Formula & Symmetry & Method & Atomic volume [Å³/atom] & experimental value \\
\hline
AlTi6N4 & P63/mmc & DFT-r2SCAN & 11.6 & - \\
SrSe3 & P-4 & r2SCAN+rVV10 & 25.7 & - \\
LiHo2O3 & Immm & DFT-r2SCAN & 11.5 & - \\
Ag2TiO3 & P63 & r2SCAN+U & 13.3 & Ag2TiO3 (C2/c): volume 13.18 Å³/atom (diffraction) \\
BeAl4Te7 & C2 & DFT-r2SCAN & 30.6 & - \\
MgIn4 & P-3m1 & r2SCAN+rVV10 & 24.6 & - \\
CsRhTe2 & P63/mmc & r2SCAN+rVV10 & 30.4 & - \\
PbGa2O5 & C2/c & DFT-HSE06 & 11.3 & - \\
NaBiSe2 & Fd-3m & r2SCAN+rVV10 & 26.3 & - \\
MoRuP2 & P63/mmc & DFT-r2SCAN & 14.3 & - \\
Cs2SnSb2 & Ibam & r2SCAN+rVV10 & 46.5 & - \\
CaTc2Zn3 & P6/mmm & DFT-PBEsol & 16.5 & - \\
RbCdAsTe3 & Pmn21 & DFT-r2SCAN & 39.9 & - \\
Ca4TlPb3 & Im-3m & DFT-PBEsol & 28.9 & - \\
GaZr3N2 & P63/mmc & DFT-r2SCAN & 14.7 & - \\
TiTa7 & R-3m & DFT-PBEsol & 17.5 & - \\
Ge4Si5O18 & C2/c & DFT-r2SCAN & 13.0 & - \\
YGeSbTe4 & Pnma & DFT-r2SCAN & 34.8 & - \\
MgAlVO4 & Imma & r2SCAN+U & 10.1 & - \\
V2CoNi4 & C2/m & DFT-r2SCAN & 11.1 & - \\
CuAu3Ga2Al2Te8 & P2 & DFT-r2SCAN & 29.3 & - \\
HgCd3GeTe6 & P21 & DFT-HSE06 & 35.3 & - \\
ordered Sn0.5Ge0.5 & R-3m & DFT-r2SCAN & 28.9 & - \\
Zr2Nb4In & I4/mmm & r2SCAN+rVV10 & 19.7 & - \\